DFT results

## ordered Hf₀.₅Ti₀.₅N (space group P-3m1)
r²SCAN results
electronic DOS in a window of about ±0.2 eV centered on the Fermi energy: 0.355 states/eV per atom
Fermi-surface average of vF: 4.174 10⁵ m/s

## NbMoCo₂ (space group Cmmm)
PET-OMat-S (machine-learned potential) results
B0: 217 GPa

## Ga₂AlN₃ (space group R3)
GGA-PBEsol results
CBM effective mass: 0.22 m_e

## HfAl (space group P-6m2), [1-100] axis strained uniaxially by +1%
GGA-PBE results
electronic DOS in a window of about ±0.2 eV centered on the Fermi energy: 1.112 states/eV per atom
Fermi-surface average of vF: 3.725 10⁵ m/s
elastic strain energy: 0.375 meV/atom
uniaxial stress (+ tensile, − compressive): 0.770 GPa

## Rh₆B₂Sn₅ (space group P-62m), uniaxial strain ∥ [11-20]: +1.6%, transverse dimensions constant
GGA-PBE results
electronic DOS in a window of about ±0.4 eV centered on the Fermi energy: 0.312 states/eV per atom

## K₂Hg₃Te₄ (space group P-43m), under 1 GPa
GGA-PBEsol results
remark: doubtful
atomic volume: 37.4 Å³/atom

## MgHgZn₃S₅ (space group R3m)
DFT-LDA results
E_form: -0.82 eV atom⁻¹

## TiNbV₂N₄ (space group P3m1), -3% (0001) biaxial strain
GGA-PBEsol results
atomic volume: 10.3 Å³/atom

## ordered Zr₀.₅Ti₀.₅O₂ (space group C2/m), -1.5% (001) biaxial strain, out-of-plane dimension fixed
GGA-PBE results
⟨σ∥⟩ (tension positive): -6.216 GPa

## C14 Laves phase TiFe₂, -1.5% (0001) biaxial strain
AM05 results
electronic DOS in a window of about ±0.4 eV centered on the Fermi energy: 1.294 states/eV per atom
spin polarization P close to the Fermi level: -6.42 %
maximum local spin moment: 0.844 μ_B
experiment: TiFe2 (P63/mmc): ordered moment = 1.4 μB (for Fe, the largest, on the 6h site, at 4 K)

## silver selenide (Ag₂Se) (space group Fm-3m)
GGA-PBEsol results
atomic volume: 21.5 Å³/atom
experiment: Ag2Se (P212121): volume = 19.80 Å³/atom (diffraction)

## W₃ReSe₈ (space group P-6m2)
PBE+D3(BJ) results
magnetic moment: 0.04 Bohr magnetons per atom

## Ag₃Cu₃Sn₂ (space group Pm)
GGA-PBE results
electronic DOS in a window of about ±0.2 eV centered on the Fermi energy: 0.234 states/eV per atom

## InS (space group C2/m)
GW (G₀W₀@PBE) results
calculated minimum direct band gap: 2.018 eV
experiment: InS (Pnnm): smallest direct gap = 2.44 eV (single crystal, 300 K, optical measurements)

## Cs₂LiInCl₆ (space group R-3m), +1.6% (0001) biaxial strain
r²SCAN results
calculated minimum direct band gap: 3.968 eV

## HfPtS₄ (space group P2/m)
DFT-LDA results
remark: doubtful: it includes the strain energy of another functional's geometry
E_form: -1.03 eV atom⁻¹